DFT results

TaNbNi2Si2 (Pmn21) | SevenNet-l3i5 (machine-learned potential) | V/N: 13.6 A^3/atom
Mg2Ag2In (P4/mbm) | DFT-r2SCAN | V/N: 19.8 A^3/atom
CdI2 (C2/m) | r2SCAN+D3(BJ) | V/N: 36.2 A^3/atom [experiment: CdI2 (P3m1): volume 35.48 Å³/atom (diffraction)]
Sn2HfZrS6 (Pmc21) | PET-OMAD-S (machine-learned potential) | V/N: 23.0 A^3/atom
CdIn2SnAs3P (Cm) | PET-OMat-S (machine-learned potential) | V/N: 28.8 A^3/atom
Ti2NbSb (P4/mmm) | PET-OMat-S (machine-learned potential) | V/N: 18.3 A^3/atom
YZrZn2 (Fm-3m) | DFT-r2SCAN | V/N: 20.4 A^3/atom
Y3Pt2Ag3 (P-62m) | DFT-r2SCAN | V/N: 21.8 A^3/atom
Sc2Cu4Al5Ga (Cmmm) | DFT-HSE06 | V/N: 15.7 A^3/atom
Hf5ZrMnZn5 (Imm2) | DFT-r2SCAN | V/N: 17.4 A^3/atom
K2CdSnS4 (I-42m) | DFT-PBEsol | V/N: 24.8 A^3/atom
PtPd2Tl (P4/mmm) | SOGGA | V/N: 16.0 A^3/atom